{"formula": "F₄GaIn", "sg": "Cmcm, #63", "xc": "a learned potential, harmonic, on a structure that the potential relaxed and DFT didn't", "minimum optical mode frequency at Γ from a machine-learning force field (MLFF, imaginary modes negative) [cm⁻¹]": 37, "highest zone-centre mode wavenumber from an ML force field neglecting LO/TO splitting [cm⁻¹]": 591, "lowest phonon frequency at cell-doubling wavevectors from a machine-learning potential (negative if imaginary) [cm⁻¹]": -64, "imaginary soft-mode frequency from an ML potential (most negative value, 0 if none) [cm⁻¹]": -64, "MLIP maximum phonon frequency [cm⁻¹]": 645}
{"formula": "SrLa2O4", "sg": "I-42d", "xc": "HSE06", "computed bandgap energy [eV]": 5.36}
{"formula": "AlV2O4", "sg": "Fd-3m", "case": "(111) surface", "xc": "r²SCAN", "work function [eV]": 2.78}
{"formula": "Sc3Zr7W2N12", "sg": "C2/m", "xc": "r²SCAN", "net magnetic moment μ [μ_B/atom]": 0.00}
{"formula": "AsGe₂N₃₉Si₁₈Zn₂₀", "sg": "P1, #1", "xc": "r²SCAN", "bulk modulus B [GPa]": 203}
{"formula": "delafossite AgRhO2", "sg": "R-3m", "xc": "an optimally tuned hybrid with spin-orbit coupling", "computed bandgap energy [eV]": 1.60, "expt.": "optical gap 1.7 eV (the onset of absorption, at an unstated temperature, by diffuse reflectance, on a powder in KBr)"}
{"formula": "CaFeO3", "sg": "Pnma", "xc": "r2SCAN+U", "volume per atom [Å3/atom]": 10.7}
{"formula": "NiPt₃Zn₄", "sg": "P2/m, #10", "xc": "r²SCAN", "volume per atom [Å3/atom]": 13.6}
{"formula": "A15 AuTa₃", "xc": "r²SCAN", "computed bandgap energy [eV]": 0.00, "expt.": "band gap 0 eV (A15, a metal, no gap)"}
{"formula": "1T-Se₂Sn", "xc": "QSGW", "minimum vertical gap E_g,dir in qsGW [eV]": 2.25, "expt.": "smallest direct gap 1.62 eV (CdI2 type, single crystal, 300 K, forbidden direct transitions, optical absorption edge)"}
{"formula": "Cr₃MgN₄", "sg": "P2₁/m, #11", "xc": "r²SCAN", "heat of formation [eV/atom]": -0.85}
{"formula": "ZnBe3Te4", "sg": "I-42m", "xc": "HSE06+D3", "net magnetic moment μ [μ_B/atom]": 0.00}
{"formula": "LiO₁₃SbSn₃Zr₂", "sg": "P2₁, #4", "xc": "HSE06", "computed bandgap energy [eV]": 4.12}
{"formula": "RuSeTe", "sg": "P2₁3, #198", "xc": "HSE06", "computed bandgap energy [eV]": 1.15}
{"formula": "KNiO₂", "sg": "I-42d, #122", "xc": "r2SCAN+U", "computed minimum direct energy gap [eV]": 1.89}
{"formula": "Hf₅N₈RbTi₂", "sg": "P-6m2, #187", "xc": "r²SCAN", "net magnetic moment μ [μ_B/atom]": 0.00}
{"formula": "Al₂GeMgTe₃Zn", "sg": "Pc, #7", "xc": "a search for surface states (r2SCAN)", "computed extension of empty surface states into the gap from the conduction band edge [eV]": 0.05, "computed extension of filled surface states into the gap from the valence band edge [eV]": 0.00, "computed total extent of surface states into the band gap [eV]": 0.05}
{"formula": "MoS₄", "sg": "I4/mcm, #140", "xc": "r2SCAN+rVV10", "heat of formation [eV/atom]": -0.25}
{"formula": "ThTa26C27", "sg": "Fm-3m", "xc": "r²SCAN", "modulus of elasticity in shear [GPa]": 208, "tensile modulus [GPa]": 513}
{"formula": "BiO₂Y₂ (0 0 1) surface", "sg": "I4/mmm, #139", "xc": "r²SCAN", "surface formation energy [J/m2]": 1.00}
{"formula": "Mo₃N₆W", "sg": "P6₃/mcm, #193", "xc": "r²SCAN", "mass density [g cm⁻³]": 8.62, "decomposition energy (negative if stable) [meV atom⁻¹]": -38, "cohesion energy [eV/atom]": 5.93, "N(E_F) [per eV per atom]": 0.02}
{"formula": "BeGa₂₃Nb₅O₄₈P", "sg": "Cm, #8", "xc": "r2SCANh", "remark": "the magnetic order is undecided", "maximum local moment m_max [Bohr magnetons]": 0.19, "magnetic polarization J [T]": 0.01}
{"formula": "Cd₄O₁₄SbTa₃ (20-25) surface", "sg": "R-3m, #166", "xc": "r²SCAN", "surface formation energy [J/m2]": 1.54}
{"formula": "AlRu₇Ti₆ (21-30) surface", "sg": "R-3, #148", "xc": "r²SCAN", "work function [eV]": 3.85}